Simulation summary

AgBa$_2$CaHf$_3$O$_{12}$Ta (P1, #1)
functional: r²SCAN
shear elastic modulus: 88.6 GPa
Young's modulus: 224 GPa

Zr2Ta2O9 (Cmmm)
functional: HSE
volume: 14 A^3/atom

CaMgTe$_2$ (R-3m, #166)
functional: r²SCAN+rVV10
volume: 29 A^3/atom

AlGa$_3$O$_6$ (Cm, #8)
functional: r²SCAN
volume: 10 A^3/atom

Al$_2$Rh$_2$Ru$_2$TiZr (R3m, #160)
functional: HSE
calculated bandgap energy: 0.3 eV

O$_6$Pt$_2$V (C2/m, #12)
functional: r²SCAN+U
volume: 11 A^3/atom

cesium metavanadate (Pbcm, #57)
functional: r²SCAN+U
shear elastic modulus: 13 GPa
Young's modulus: 34 GPa

(10-12)-oriented As$_3$Nb$_4$Se surface (P-6m2, #187)
functional: GGA-PBEsol
specific surface energy: 2.0 J/m2

Ba$_2$NNa$_3$ (P-3m1, #164)
functional: r²SCAN
bulk elastic modulus: 12 GPa

(110)-oriented CuGe$_6$Ni$_3$ surface (I4/mmm, #139), without spin polarization
functional: r²SCAN
specific surface energy: 0.8 J/m2

Al$_3$CuNi (Cmcm, #63)
functional: a learned potential, on a structure that the potential relaxed and DFT didn't
MLIP-relaxed volume (no DFT relaxation): 14.13 A^3/atom
MLFF formation energy E$_{form}$ of the MLFF-optimised structure without DFT re-optimisation: -0.410 eV/atom
ΔE$_{MLIP}$ vs. competing phases (MLIP-relaxed, not DFT-relaxed): 13 meV/atom

InN$_2$Y (P3m1, #156)
functional: r²SCAN
volume: 15 A^3/atom

Al$_6$O$_{12}$W (R-3, #148)
functional: r²SCAN
mass density: 4.14 g/cm³
energy above the convex hull of competing phases: 292 meV/atom
energy of cohesion: 6.16 eV/atom

CuLaO$_3$ (Cmme, #67)
functional: r²SCAN+U
volume: 14 A^3/atom
lab value: CuLaO3 (P4/mmm): volume 11.59 Å³/atom (diffraction)

Ge$_7$Y$_3$ (C2/m, #12)
functional: r²SCAN
volume: 21 A^3/atom

CaCoLaN$_2$ (Pnma, #62)
functional: r²SCAN
formation energy: -1.0 eV/atom

LiHfS2 (Fd-3m)
functional: r²SCAN
bulk elastic modulus: 73 GPa

GeMgO$_4$Zn (Imma, #74)
functional: HSE
volume: 10 A^3/atom

O$_{12}$TeW$_3$ (R-3, #148)
functional: r²SCAN+U
mass density: 7.20 g/cm³
energy above the convex hull of competing phases: 23 meV/atom

(530)-oriented AlIn$_4$N$_5$ surface (Cmc2$_1$, #36)
functional: r²SCAN+rVV10
specific surface energy: 1.9 J/m2

AgAuCs$_4$Ni$_2$O$_8$ (Cm, #8)
functional: r²SCAN+U
shear elastic modulus: 12 GPa
Young's modulus: 33 GPa

(120)-oriented B$_6$OsReRu surface (Ama2, #40)
functional: r²SCAN
specific surface energy: 3.0 J/m2

In$_{19}$Pt$_8$Sc$_3$ (P6$_3$/mmc, #194)
functional: r²SCAN
calculated bandgap energy: 0.0 eV

trifluorosulfonium tetrafluoroborate (P23, #195)
functional: r²SCAN+rVV10
volume: 15 A^3/atom
lab value: (SF3)(BF4) (Pnma): volume 13.77 Å³/atom (diffraction)